HfGeSi2O8 in Pmmm
functional: HSE06@PBE
computed VBM–CBM gap: 3.66 eV

Zn3In2S6 in P3m1
functional: PBE0
computed VBM–CBM gap: 1.53 eV
experiment: band gap 2.8 eV (optical absorption)

GeScSbTe4 in I-4m2, +1.5% uniaxial strain along [001]
functional: LDA
computed VBM–CBM gap: 0.00 eV

europium dihydride (EuH2) in Pnma, +0.75% biaxial strain in the (001) plane
functional: GGA-PBEsol
computed VBM–CBM gap: 0.16 eV
experiment: unstrained EuH2 (Pnma): band gap 1.85 eV (optical absorption)